According to PBEsol, the (110) facet of Pd1 Ta1 (space group P4/mmm, No. 123) (7.9 Å thick layer) has an E$_{vac}$ − E$_{F}$ of 4.44 eV.
According to r²SCAN+rVV10, the (100) facet of cadmium metastannate (space group Pnma, No. 62) (11.2 Å thick layer) has a surface formation energy of 1.61 J/m².
At the r²SCAN level, Ti substituting for Hf (site 2 of 2) in SrHf3As4 (space group P63/mmc) (1 in 18) shows a lattice parameter a of 3.900 Å, a unit-cell parameter c of 26.52 Å, an average distance from the impurity site to the 6 nearest atoms of 2.661 Å and a relative variation of the volume per atom of -0.441 %.
At the MS-PBEl level, In substituting for Ag (11-fold site) in Ag3 Cu2 La2 (space group C2/m, No. 12) (1 out of 12) (remark: doubtful: it includes the strain energy of another functional's geometry) shows a substitutional energy of -0.34 eV.
At the PET-MAD-S 1.6 (machine-learned potential) level, a neutral Ge vacancy (site 4 of 4) in Ge4 Si1 (space group C2/m, No. 12) (30-atom supercell, Si-rich conditions) shows an E$_{f}$ of 2.69 eV.
At the LDA+SOC level, RhPt4Pd7 (space group P-3m1) shows a DOS near E$_{F}$ (about ±0.4 eV) of 1.615 states/eV per atom.
According to PBEsol, Li substituting for Ga in YAu2Ga2 (space group I4/mmm) (1 in 10) has a DOS near E$_{F}$ (about ±0.4 eV) of 0.441 states/eV per atom.
At the r²SCAN+rVV10 level, the (110) facet of Al3 Co2 Pd1 (space group P4/mmm, No. 123) (7.9 Å thick layer) shows a surface formation energy of 2.17 J/m².
At the PBEsol level, the (11$\bar{2}$0) facet of Rb1 S2 Sc1 (space group R$\bar{3}$m, No. 166) (11.4 Å thick layer) shows a VBM depth below vacuum of 4.35 eV.
According to r²SCAN, the (11$\bar{2}$0) facet of N1 Y2 (space group R$\bar{3}$m, No. 166) (8.7 Å thick layer) has an E$_{vac}$ − E$_{F}$ of 3.13 eV.
At the r²SCAN level, Sb substituting for Sn in O6 Sn1 Sr4 (space group R$\bar{3}$c, No. 167) (1 out of 4) shows a net spin magnetization integrated over the cell of 1 Bohr magnetons and a highest spin moment of any atom of 0.187 Bohr magnetons.
According to r²SCAN, In3 Rb2 (space group I4/mmm, No. 139) has an average volume per atom of 38.2 Å3/atom.
According to HSE06, C substituting for N (4-fold site) in La1 N2 O1 Ta1 (space group P2$_{1}$/m, No. 11) (1 out of 12) has a computed maximum gap around the Fermi energy of 1.533 eV, a computed E$_{LUMO}$ − E$_{HOMO}$ of 1.533 eV, a net spin magnetization integrated over the cell of 1 Bohr magnetons and a highest spin moment of any atom of 0.480 Bohr magnetons. Experiment gives undoped La1 N2 O1 Ta1 (monoclinic perovskite, C2/m) a band gap of 1.95 eV (powder, UV-vis diffuse reflectance).
According to PBEsol, Zr2Ti3VC6 (space group P4/mmm) has a DOS near E$_{F}$ (about ±0.4 eV) of 0.281 states/eV per atom.
At the r²SCAN+D3(BJ)-ATM level, the (110) facet of As1 N1 V3 (space group Cmcm, No. 63) (5.9 Å thick layer) shows a DOS near E$_{F}$ (about ±0.2 eV) of 0.751 states/eV per atom.
According to SG4, Al4 La3 (space group Immm, No. 71) has an average volume per atom of 26.7 Å3/atom.
At the r²SCAN level, a neutral Sc vacancy (next to 3 S and 3 Se) in S3 Sc4 Se1 (space group P6$_{3}$/mmc, No. 194) (supercell of 48 atoms) shows a DOS near E$_{F}$ (about ±0.4 eV) of 0.443 states/eV per atom.
At the rev-vdW-DF2 level, a neutral Pt vacancy in Ge1 Pt1 Rh1 (space group F$\bar{4}$3m, No. 216) (supercell of 24 atoms) shows a DOS near E$_{F}$ (about ±0.4 eV) of 0.413 states/eV per atom.
According to r²SCAN, Au3 Ba1 Si1 (space group P4/nmm, No. 129) has a DOS near E$_{F}$ (about ±0.4 eV) of 0.405 states/eV per atom.
At the HSE06 level, Ca1 Ni2 Zn3 (space group P6/mmm, No. 191) shows a DOS near E$_{F}$ (about ±0.4 eV) of 0.393 states/eV per atom.
At the r²SCAN level, the (010) facet of Al2 N1 P1 (space group Cm, No. 8) (5.2 Å thick layer) shows a computed minimum direct band gap of 2.342 eV.
At the r²SCAN level, Ba substituting for La in La1 Pd1 Sn1 (space group Pnma, No. 62) (1 out of 8) shows a substitutional energy of 0.97 eV.
At the HSE06 level, the (11$\bar{2}$0) facet of C3 P1 Zr4 (space group R$\bar{3}$m, No. 166) (6.7 Å thick layer) (remark: doubtful: it includes the strain energy of another functional's geometry) shows a surface formation energy of 2.77 J/m².
At the r²SCAN+SOC level, the (001) surface of Hf3Ti2N5 (space group I4/mmm) (11.0 Å film) shows an E$_{vac}$ − E$_{F}$ of 2.11 eV.
According to r²SCAN, the (010) facet of Se3 Ta1 Tl1 (space group Pnma, No. 62) (5.4 Å thick layer) has a surface formation energy of 0.34 J/m².
At the PBEsol level, Fe2 Mn1 Ni2 Pt1 (space group P4mm, No. 99) (remark: not the ground state) shows an elastic tensor component C$_{13}$ of 160.8 GPa, an elastic tensor component C$_{33}$ of 290.1 GPa, an elastic tensor component C$_{44}$ of 124.2 GPa, a highest spin moment of any atom of 3.269 Bohr magnetons, a polycrystalline Poisson's ratio ν (Hill average) of 0.290 and a longitudinal wave speed c$_{L}$ in a polycrystal of 5.307 km s⁻¹.
According to LDA, In substituting for Si in As3 P1 Si2 Zn2 (space group C2, No. 5) (1 out of 12) has a computed maximum gap around the Fermi energy of 1.072 eV and a computed E$_{LUMO}$ − E$_{HOMO}$ of 0.000 eV.
At the PBEsol level, the (100) facet of Co3 Pt1 (space group I4/mmm, No. 139) (9.0 Å thick layer) shows a surface formation energy of 2.76 J/m².
According to r²SCAN, the (10$\bar{1}$1) facet of neodymium oxysulfide (space group P$\bar{3}$m1, No. 164) (6.0 Å thick layer) (remark: doubtful: the cell isn't fully relaxed) has a surface formation energy of 0.82 J/m².
At the AM05 level, the (001) facet of Mg1 O4 Ru1 (space group P2/c, No. 13) (7.6 Å thick layer) shows a surface formation energy of 1.18 J/m².
At the HSE06 level, the (100) facet of Au1 Mn1 Zn2 (space group I$\bar{4}$m2, No. 119) (4.0 Å thick layer) shows an E$_{vac}$ − E$_{F}$ of 3.98 eV.
At the HSE06 level, Al3 Ga1 In1 Sb5 (space group Cm, No. 8) shows a computed band gap E$_{g}$ of 1.33 eV.